Within DFT-r2SCAN, a strontium dopant on a barium site (Sr$_{\mathrm{Ba}}$) (6-fold site) in rhombohedral Cr$_2$Ba$_3$O$_8$ (R$\bar{3}$m) (1 in 6) is found to have a substitution energy E$_{sub}$ of 0.01 eV.
Within HISS, a (001)-oriented monoclinic NaO$_2$Cl surface (C2/c) (11.4 Å film) is found to have a CBM depth below vacuum of 1.18 eV.
Within PBEsol+SOC, CuSiO3 (P21/m) (remark: not the ground state) is found to have a largest single-site spin moment (m$_{max}$) of 0.635 Bohr magnetons and a magnitude of the largest atomic orbital magnetic moment of 0.064 Bohr magnetons.
tetragonal TaNO (I4$_1$md) was studied in r2SCAN+rVV10, where its volume per atom equals 13.0 Å3/atom. Measurements on TaNO (P21/c) find a volume of 10.76 Å³/atom (diffraction).
Within r2SCAN+rVV10, tetragonal Ru$_3$Nb$_2$Ca (P4/mmm) is found to have an average DOS within approximately ±0.4 eV of the Fermi level of 0.568 states/eV per atom.
a (110)-oriented tetragonal ZnAg$_2$La$_3$ surface (P4/mmm) (7.9 Å film) was studied in DFT-r2SCAN, where its mean nearest-neighbour distance equals 3.184 Å, its geometric slab thickness excluding atomic radii equals 5.475 Å and its minimum interatomic distance equals 3.131 Å.
A bromine dopant on a sulfur site (Br$_{\mathrm{S}}$) (3-fold site) in stibnite Sb$_2$S$_3$ (Pnma) (1 in 24) was studied in optB88-vdW (remark: doubtful: it includes the strain energy of another functional's geometry), where its substitution energy E$_{sub}$ equals 0.08 eV.
Within PET-OMat-S (machine-learned potential), orthorhombic Cr$_3$TiTa$_2$P$_3$ (Amm2) is found to have a bulk elastic modulus of 233 GPa.
Pb substituting for Bi in Sc5SnBi4 (I4/m) (1 in 12) was studied in PET-OMAD-S (machine-learned potential), where its substitution energy E$_{sub}$ equals 0.94 eV.
Within DFT-PBEsol, orthorhombic Cs$_2$SeTe$_2$ (Cmc2$_1$) is found to have an E$_{form}$ of -0.73 eV per atom.
A neutral oxygen vacancy (V$_{\mathrm{O}}$) in tetragonal CrOF$_3$ (P4$_1$) (40-atom cell) was studied in DD-RSH-CAM, where its calculated width of the largest electronic gap close to E$_F$ equals 6.988 eV, its calculated HOMO-LUMO gap equals 6.988 eV, its cell spin magnetic moment equals 10 Bohr magnetons and its largest single-site spin moment (m$_{max}$) equals 2.517 Bohr magnetons.
Within DFT-HSE06, orthorhombic CuGe$_2$As$_3$ (Imm2) is found to have a calculated band gap of 0.00 eV.
A (10$\bar{1}$0) slab of AlYMg (about 9 Å thick, with La for the outermost Y) was studied in DFT-PBEsol (remark: doubtful), where its average DOS within approximately ±0.2 eV of the Fermi level equals 0.856 states/eV per atom.
triclinic CdZnPt$_2$Hf$_2$ (P$\bar{1}$) was studied in DFT-r2SCAN, where its calculated band gap equals 0.00 eV.
A niobium dopant on a tantalum site (Nb$_{\mathrm{Ta}}$) in cubic FeRuTaSc (F$\bar{4}$3m) (1 in 8) was studied in DFT-r2SCAN (remark: doubtful), where its average DOS within approximately ±0.4 eV of the Fermi level equals 0.323 states/eV per atom.
Within DFT-HSE06, a (001)-oriented tetragonal Sn$_2$AuLi$_2$ surface (I4$_1$/amd) (4.9 Å film) is found to have a calculated band gap of 0.00 eV.
A tantalum dopant on a titanium site (Ta$_{\mathrm{Ti}}$) in monoclinic Ti$_2$Hf$_3$C$_5$ (C2/m) (1 in 6) was studied in DFT-r2SCAN, where its substitution energy E$_{sub}$ equals -0.14 eV.
ScCo4Au (F-43m) was studied in PBEsol+DMFT, where its long-time d-shell moment in the paramagnet (maximum over sites) equals 0.813 Bohr magnetons and its largest instantaneous d-shell moment m$_{inst}$ equals 1.587 Bohr magnetons.
An aluminum dopant on a gallium site (Al$_{\mathrm{Ga}}$) in cubic GaCo$_7$ (Fm$\bar{3}$m) (1 in 4) was studied in DFT-r2SCAN, where its average DOS within approximately ±0.4 eV of the Fermi level equals 0.762 states/eV per atom, its spin polarisation near the Fermi level equals -63.83 %, its cell spin magnetic moment equals 47.47 Bohr magnetons and its largest single-site spin moment (m$_{max}$) equals 1.917 Bohr magnetons.
Neutral antisite niobium on the hafnium sublattice (Nb$_{\mathrm{Hf}}$) (site 1 of 2) in rhombohedral Cr$_2$NbHf$_2$C$_5$ (R3m) (40-atom cell) was studied in DFT-r2SCAN, where its average DOS within approximately ±0.4 eV of the Fermi level equals 0.324 states/eV per atom, its spin polarisation near the Fermi level equals 27.32 % and its largest single-site spin moment (m$_{max}$) equals 2.157 Bohr magnetons.
rhombohedral Al$_2$Ni$_2$Co (R$\bar{3}$m) was studied in EAM (force field), where its bulk elastic modulus equals 156 GPa.
monoclinic Tl$_2$LaAcTe$_4$ (P2/m) was studied in DFT-HSE06, where its Hill-averaged shear modulus G$_H$ equals 16.22 GPa, its modulus of elasticity (Hill average) equals 40.76 GPa, its Hill-averaged Poisson ratio equals 0.257, its longitudinal sound speed in the polycrystalline material equals 2.708 km s⁻¹, its polycrystalline transverse sound velocity equals 1.549 km s⁻¹ and its Debye temperature Θ$_D$ from the average sound velocity equals 150.5 K.
Within DFT-PBEsol, the (11-20) surface of Li2Ba2PSb (P-6m2) (9.4 Å film) is found to have a calculated smallest valence-to-conduction band gap at the same k-point of 0.722 eV.
Neutral antisite tungsten on the molybdenum sublattice (W$_{\mathrm{Mo}}$) (site 2 of 8) in triclinic Mo$_9$WGe$_4$Si$_2$ (P1) (32-atom cell) was studied in DFT-r2SCAN, where its average DOS within approximately ±0.4 eV of the Fermi level equals 0.598 states/eV per atom.
Within DFT-HSE06, In substituting for Si in Fe2Si (P-3m1) (1 in 12) (remark: doubtful: it includes the strain energy of another functional's geometry) is found to have a substitution energy E$_{sub}$ of -0.29 eV.
Zr5FePt2 (Pbam) was studied in PET-OMat-S (machine-learned potential), where its volume per atom equals 19.8 Å3/atom.
Within TPSS, Ga substituting for Hg in Ag2HgSnSSe3 (Cm) (1 in 4) (remark: doubtful: it includes the strain energy of another functional's geometry) is found to have a substitution energy E$_{sub}$ of -0.59 eV.
A mercury dopant on an aluminum site (Hg$_{\mathrm{Al}}$) (site 3 of 4) in monoclinic Al$_4$Ga$_4$N$_7$As (Cm) (25% Hg) was studied in DFT-PBEsol (remark: doubtful: the k-mesh, or the interpolation on it, may be too coarse), where its average DOS within approximately ±0.4 eV of the Fermi level equals 0.164 states/eV per atom.
Within DFT-HSE06, a neutral Li-on-Mn antisite in LiMnO2 (Fddd) (32-atom cell, from the pure elements) (remark: doubtful: it includes the strain energy of another functional's geometry) is found to have a ΔE$_f$ of 1.95 eV.
a (110)-oriented tetragonal BiTaTi$_2$ surface (P4/mmm) (12.3 Å film) was studied in DFT-HSE06 (remark: doubtful: it includes the strain energy of another functional's geometry), where its surface energy per unit area equals 1.34 J/m2.
monoclinic GaAlIr$_2$Ba$_4$ (Pm) was studied in DFT-HSE06, where its calculated band gap equals 0.00 eV.
triclinic In$_4$Cu$_4$TeSe$_3$S$_4$ (P1) was studied in B3LYP+SOC, where its volume per atom equals 25.4 Å3/atom.